Computed values

## TaCuSi2 (space group P4/nmm)
r2SCAN results
remark: without LO-TO splitting
highest zone-center phonon: 384 cm-1

## Al2RuNi (space group #119)
PBEsol results
remark: without LO-TO splitting
highest zone-center phonon: 365 cm-1

## AlGaPt2Zr2 (space group #187)
PBEsol results
remark: without LO-TO splitting
highest zone-center phonon: 328 cm-1

## β-PbO2, +0.75% uniaxial strain along [100]
LDA results
remark: doubtful: the cells may differ in a second way, such as a distortion that only some of them made, so their differences needn't come from the stated change; without LO-TO splitting
highest zone-center phonon: 660 cm-1
experiment: unstrained PbO2 (P42/mnm): highest zone-centre phonon = 653 cm⁻¹ (Raman)

## TlAlPAs (space group Cm)
PBEsol results
remark: without LO-TO splitting
highest zone-center phonon: 407 cm-1

## InTl2KBr4 (space group #10)
PBEsol results
remark: without LO-TO splitting
highest zone-center phonon: 118 cm-1

## RhMnTiGe (space group #216), -0.8% biaxial strain in the (001) plane
LDA results
remark: without LO-TO splitting
highest zone-center phonon: 275 cm-1

## Cd2OS (space group #62)
r2SCAN results
remark: without LO-TO splitting
highest zone-center phonon: 519 cm-1